DFT results

| Formula | Symmetry | System | Theory | Remark | Theoretical band gap Eg [eV] | lab value |
|---|---|---|---|---|---|---|
| Sn3SiGe4 | Cm | P = 1 GPa | SCAN | - | 0.00 | - |
| Ba4CoCuO6 | C2/m | - | GGA-PBEsol | - | 0.00 | - |
| Sr2HgGe | Fm-3m | - | SCAN | doubtful: the gap is so narrow that the bands may be crossed or inverted | 0.07 | - |
| chalcopyrite AgAlSe2 | I-42d | +2% uniaxial strain along [001], other dimensions held | GGA-PBEsol | - | 1.01 | unstrained AgAlSe2 (chalcopyrite, I-42d): band gap = 2.55 eV |
| stannite Ag2ZnSiSe4 | - | - | B3PW91 | - | 1.70 | - |
| Pt2Zn2Sn | P-3m1 | - | MS1 | - | 0.00 | - |
| TiTaCN | P31m | - | HSE | - | 0.00 | - |
| fergusonite lanthanum niobate | C2/c | - | M11 | - | 10.97 | band gap = 4.35 eV (monoclinic fergusonite, powder, UV-vis diffuse reflectance) |